Calculated properties

At the DFT (r2SCAN) level, a TiTaC2(110) slab (#123) (d_slab = 4.4 Å) shows a surface energy σ of 1.92 J/m^2. At the optB88-vdW level, V_Se^0 in PbSe (#139) (32-atom supercell at +1% equibiaxial strain parallel to (001), Se-rich growth conditions) (remark: doubtful: it includes the strain energy of another functional's geometry) shows a defect formation energy of 2.36 eV. According to DFT (r2SCAN), the (010) surface of monoclinic KO3Cl (P21/m) (5.6 Å film) has an EA of 0.99 eV. At the DFT (PBEsol) level, Zr_Ti in Ag2CdTiO4 (#164) (substitution level 1/4) shows a substitution energy E_sub of -0.73 eV. At the rSCAN level, ordered Mg0.5Zn0.5O (#8) shows a computed maximum bandgap in the neighbourhood of the Fermi energy of 2.406 eV and a computed HOMO-LUMO gap of 2.406 eV. Experimentally, Mg0.5Zn0.5O (alloy) has a band gap of 4.5 eV (film, metastable solid solution). According to DFT (PBE), an A-type La2O3(001) slab (d_slab = 6.0 Å) has a computed band gap of 3.93 eV. Experimentally, bulk La2O3 (P-3m1) has a band gap of 6.0 eV (approximate). According to PBE+D3(BJ), V_S^0 in 1T-HfS2 (supercell size: 27 atoms) has a mean outward relaxation of the nearest neighbours around the defect of 0.311 angstrom and a max. displacement of host atoms of 0.312 angstrom. At the DFT (PBE) level, Ga substituting for Al (next to 3 Ag, 6 Al and 3 Cu) in AgCu2Al2 (R3m) (1 in 14) shows a substitution energy E_sub of 0.17 eV. According to PET-OMAD-S (machine-learned potential), Si_Sb in InSb (substitution level 1/16) has a substitution energy E_sub of 0.99 eV. At the HSE06@PBE level, a B3N2P(100) slab (#44) (d_slab = 4.1 Å) shows a computed min. direct gap of 1.195 eV. According to MACE-MPA-0 (machine-learned potential), Ga2CO (#160) has a Hill shear modulus of 55.94 GPa, a VRH Young's modulus of 145.6 GPa, an elastic constant C11 of 208.6 GPa, an elastic constant C12 of 90.22 GPa, an elastic constant C13 of 71.33 GPa and an elastic constant C33 of 217.0 GPa. According to hybrid DFT (HSE06), Sr_i^0 in ordered Ba0.75Sr0.25S (#221) (supercell size: 32 atoms) (remark: doubtful: the step to a band edge, which was taken from another method's bands, may not hold here) has a computed HOMO-LUMO gap of 0.000 eV. According to HSE06@PBE, an isolated sheet of BiSbTe3 has an E_vac − E_VBM of 5.43 eV. At the revPBE level, a Mo(110) slab (d_slab = 13.2 Å) (remark: doubtful: it includes the strain energy of another functional's geometry) shows a surface energy σ of 2.73 J/m^2. Measurements on Mo (Im-3m) find a mean surface energy of 1.96 J/m² (solid at melting point). At the PET-OMAD-S (machine-learned potential) level, VTaC2 (#123) shows a mean atomic volume of 10.0 Å^3/atom. According to hybrid DFT (HSE06), an isolated sheet of HfZrSe2S2 (remark: doubtful: it includes the strain energy of another functional's geometry) has a mixing energy relative to isostructural HfZrS4 and HfZrSe4 sheets of 2.361 meV per atom. At the EAM (force field) level, Fe4Pt4NiPd3 (#1) shows a S-wave velocity of the polycrystalline material of 2.037 km/s and a θD^el of 289.1 K. At the HSE03 level, an ordered Ga0.2Al0.8P(11-20) slab (#160) (d_slab = 3.9 Å) shows a computed band gap of 2.70 eV. At the MACE-MPA-0 (machine-learned potential) level, the (110) surface of ThGeO4 (I41/amd) (12.8 Å film) shows a surface energy σ of 0.98 J/m^2. According to optB88-vdW, the (100) surface of AgIn (C2/m) (7.2 Å film) has a near-Fermi-level density of states (DOS, window half-width ≈ 0.2 eV) of 0.357 states/eV per atom. According to PET-OMat-S (machine-learned potential), CsCl-type SmCd (Pm-3m) has a mean atomic volume of 27.8 Å^3/atom. In the lab, SmCd (Pm-3m) shows a volume of 27.44 Å³/atom (diffraction). At the DFT (PBE) level, a ZnSe(110) slab (d_slab = 9.8 Å) (remark: doubtful: it includes the strain energy of another functional's geometry) shows a surface energy σ of 0.30 J/m^2. Experimentally, it has a surface energy of 0.6 J/m² ((110) face, fracture energy, fracture experiments). At the PBE+D3(BJ) level, V_Ti^0 in TiMoS4 (#187) (24-atom supercell, referenced to the pure elements) (remark: doubtful: the cell, or its vacuum, may be too small for this result) shows a defect formation energy of 4.98 eV. According to DFT (PBEsol), V_Pt^0 in L12 Cu3Pt (32-atom simulation cell, Cu-rich chemical potentials) has a defect formation energy of 1.49 eV. According to DFT (r2SCAN), Al_Rh (site 1 of 2) in Rh3IrO8 (#12) (substitution level 1/6) has a near-Fermi-level density of states (DOS, window half-width ≈ 0.4 eV) of 0.505 states/eV per atom. According to DFT (PBEsol), an epsilon-Au3In(100) slab (d_slab = 9.4 Å) has an average nearest-neighbour interatomic distance of 2.900 angstrom, an extent of the slab's atomic coordinates along the surface normal of 7.452 angstrom and a smallest interatomic separation of 2.884 angstrom. According to DFT (PBEsol), monteponite (CdO) (remark: doubtful: it includes the strain energy of another functional's geometry) has an enthalpy of formation of -1.07 eV/atom. As measured, CdO (Fm-3m) has a formation enthalpy of -258.2 kJ/mol (monteponite). At the DFT (LDA) level, a (10-10)-oriented film of GaAs (thickness ≈ 10 Å, P substituted for the outermost As) shows an E_vac − E_VBM of 5.40 eV. According to HSE06@PBE, a neutral Se vacancy (site 2 of 3) in Al2Se3 (Cc) (30-atom cell) has a computed maximum bandgap in the neighbourhood of the Fermi energy of 2.377 eV and a computed HOMO-LUMO gap of 2.377 eV. Experimentally, undoped Al2Se3 (Cc) has a band gap of 3.1 eV. At the DFT (PBE) level, a TaNb2N3(10-10) slab (#155) (d_slab = 8.9 Å) shows an average nearest-neighbour interatomic distance of 2.158 angstrom, an extent of the slab's atomic coordinates along the surface normal of 7.233 angstrom and a smallest interatomic separation of 2.047 angstrom. According to DFT (PBE), the (010) surface of NbVO5 (Cm) (9.2 Å film) has an E_vac − E_VBM of 6.68 eV. At the DFT (r2SCAN) level, K8LiAlP4 (#12) shows a computed maximum bandgap in the neighbourhood of the Fermi energy of 0.242 eV and a computed HOMO-LUMO gap of 0.242 eV.